Calculated properties

According to GW (G0W0 from r2SCAN), monoclinic Al2O4Sr has a computed band gap of 7.33 eV. When it is measured, the band gap is 6.5 eV.

According to r2SCAN meta-GGA, C14 Laves phase Tc2Th has a DOS at the Fermi level of 0.74 per eV per atom.

According to r2SCAN meta-GGA, N6SiSr7 [Pbcn, no. 60] has an energy above the convex hull of 0.0 meV atom⁻¹, an E_coh per atom of 4.21 eV atom⁻¹ and a ρ of 4.70 g/cm³.

According to r2SCAN meta-GGA, CoMnP2Y [I-4m2, no. 119] has a reflectivity at 450 nm of 38 %, a reflectivity at 550 nm of 46 %, a reflectivity at 633 nm of 48 % and a reflectivity at 650 nm of 48 %.

At the r2SCAN meta-GGA level, CCrRu2Sc [P4/mmm, no. 123] shows a magnetic moment of 0.00 μ_B/atom.

At the HSE06 hybrid DFT level, PrAlH6 [R-3m] (remark: 4f levels left out) shows a computed lowest direct bandgap of 3.79 eV.

According to r2SCAN meta-GGA, SrLaS2F [P4/nmm] has a Vzz(Sr) of 3.63 ×10²¹ V/m², a quadrupole asymmetry parameter for strontium of 0.00, an absolute value of eQV_zz/h at the strontium nucleus of 26.8 MHz, a highest zero-field quadrupole resonance frequency of the Sr nuclei of 4.46 MHz, a Vzz(La) of -9.45 ×10²¹ V/m² and a quadrupole asymmetry parameter for lanthanum of 0.00.

At the r2SCAN meta-GGA level, La4S5Y [I4/m, no. 87] shows a Re εr at 633 nm wavelength of -3.5 and an imaginary relative permittivity (2nk) at 633 nm of 2.1.